Simulation summary

According to r2SCAN+rVV10, NbOCl3 (P-421m) has a density of 3.14 g/cm³ and a cohesive energy of 4.69 eV/atom. Measurements on NbOCl3 (P42/mnm) find a density of 3.05 g/cm³.
According to r2SCAN+rVV10, tetragonal MoOTe (P4/nmm) has a volume of 17 Å³/atom.
According to r2SCAN+U+rVV10, tetragonal Cl<sub>4</sub>Fe (I-42m) has a largest atomic moment of 3.73 μB, a magnetisation of 0.37 T, a size of the spin polarisation at Fermi level of 100 % and a lead of parallel spins over the best other order of 28 meV per magnetic atom.
At the DFT (r2SCAN) level, tetragonal Ni<sub>4</sub>Si<sub>2</sub>Y (I4/mcm) shows a shear modulus of 45.6 GPa and a Young's modulus of 126 GPa.
At the a study of an altermagnet's splitting in HSE06 (with r2SCAN's k-mesh correction) level, PbCu3O4 (Imma) (remark: from a coarse k-mesh) shows a mean altermagnetic splitting in HSE06 of 0.035 eV.
At the DFT (r2SCAN) level, trigonal AsLa<sub>2</sub>Pt<sub>2</sub>Si (P-3m1) shows a density of 9.48 g/cm³, a cohesive energy of 5.79 eV/atom and a states at Fermi level of 0.56 per eV per atom.
According to DFT (r2SCAN), tetragonal As<sub>4</sub>CaCo<sub>4</sub>K (P4/mmm) (NM calculation) has a density of 5.71 g/cm³, a cohesive energy of 3.79 eV/atom and a states at Fermi level of 0.613 per eV per atom.
According to DFT (r2SCAN), trigonal As<sub>2</sub>CaZn<sub>2</sub> (P-3m1) has a shear modulus of 41 GPa and a Young's modulus of 102 GPa.
At the r2SCAN+rVV10 level, KCrO2F3 (Pmm2) shows a net magnetic moment of 0.0 μB/atom.
According to r2SCAN+U, monoclinic Cr<sub>2</sub>FO<sub>3</sub> (P2<sub>1</sub>) has a volume of 10 Å³/atom.
According to DFT (r2SCAN), cubic OSZr has a volume of 16 Å³/atom. As measured, it has a volume of 15.40 Å³/atom (diffraction).
According to DFT (r2SCAN), orthorhombic AuGeNa (Pnma) has a formation energy of -0.3 eV/atom.